{"compound": "3R-MoS2", "space_group": "R3m", "expt.": "MoS2 (P63/mmc): formation enthalpy = -275.7 kJ/mol (298 K)", "method": "rev-vdW-DF2", "ΔEf [eV per atom]": -1.0}